Li2TaNbO6 (#5), under uniaxial strain of +1.5% in the [010] direction / HSE06@PBE / calculated direct gap E_g,dir: 5.862 eV
mercurous iodide (HgI) (#216) / r2SCAN+D3(BJ) / average volume per atom: 46 Å3/atom [expt.: HgI (I4/mmm): volume 35.39 Å³/atom (diffraction)]